At the r2SCAN level, a (11-20)-oriented surface of Co3PdNi2 (#187) (6.3-Å-thick slab) shows a specific surface energy of 2.11 J/m². According to r²SCAN+SOC, the neutral C_{i} defect in La2YSb2 (#127) (30-site supercell) has a DOS near EF (about ±0.4 eV) of 0.692 states/eV per atom. At the r²SCAN+D3(BJ)-ATM level, a two-dimensional structure of cadmium(II) iodide (#166) (4-layer) shows a calculated minimum direct energy gap of 2.957 eV. As measured, CdI2 (P63mc) has a smallest direct gap of 3.8 eV (at an unstated temperature, by optical reflectivity, on a single crystal). According to r2SCAN, MnRh6Cd3In2 (#65) has a cell volume per atom of 16.1 Å3/atom. According to TASK, Ti2MnRh2CoAl2 (#115) (remark: doubtful: the average over energy may be far from the value at the Fermi level itself, and can even change the other way) has a DOS near EF (about ±0.4 eV) of 0.415 states/eV per atom. According to HSE06, the Al_{Sn} defect in Y4SnBi2 (#122) (on 1 of 4 sublattice sites) has an energy of substitution of 1.07 eV. According to SevenNet-l3i5 (machine-learned potential), a (010)-oriented surface of In2PAs (#8) (8.5-Å-thick slab) has a specific surface energy of 0.50 J/m². According to r2SCAN, the (110) surface of La2PAs (P4/mmm) (6.0 Å film) has an electron affinity (EA) of 3.36 eV. At the PBEsol+DMFT level, NiCr2S4 (#12) shows a calculated band gap Eg of 0.00 eV. According to SOGGA, CaAu6Zn6 (#12) has a DOS near EF (about ±0.4 eV) of 0.292 states/eV per atom. At the LDA level, the (101) surface of ScZr2Ni2 (P4/mbm) (10.4 Å film) shows a DOS near EF (about ±0.2 eV) of 1.113 states/eV per atom. At the HSEsol+SOC level, the (110) surface of WIr2Ga (P4/mmm) (8.0 Å film) shows a work function φ of 4.89 eV.